Simulation summary

LaAuSb2 [P4/nmm] was studied in DFT (r2SCAN), where its magnetization M equals 0.00 Bohr magnetons per atom. Within DFT (PBE), hexagonal ZrRuGa intermetallic [P6̄2m] is found to have a shear modulus of elasticity of 51 GPa and an elastic modulus of 139 GPa. Within DFT (r2SCAN), cubic MgHfPt₂ intermetallic [Fm3̄m] is found to have an atomic volume of 17.0 Å^3/atom. monoclinic Li₄MgSeO₆ [C2] was studied in r²SCANh, where its atomic volume equals 8.5 Å^3/atom. monoclinic Mg₂TeO₅ [C2/c] was studied in AFQMC on cohesion (with the RPA's size correction), where its AFQMC cohesive energy equals 4.55 eV per atom and its fraction of the cohesive energy due to electron correlation equals 44 %. Within hybrid DFT (HSE06), monoclinic lithium metaborate (LiBO₂) [P2₁] is found to have a heat of formation of -2.47 eV per atom. Experiment gives LiBO2 (P21/c) a formation enthalpy of -1022 kJ/mol, or -2.648 eV per atom (at 298 K). Within DFT (PBE), orthorhombic rubidium cadmium chloride (RbCdCl₃) [Pnma] is found to have a heat of formation of -1.51 eV per atom. When it is measured, the formation enthalpy is -856.3 kJ/mol (by solution calorimetry). Al2VO4(PO4) [Amm2] was studied in r²SCAN+U, where its heat of formation equals -2.81 eV per atom.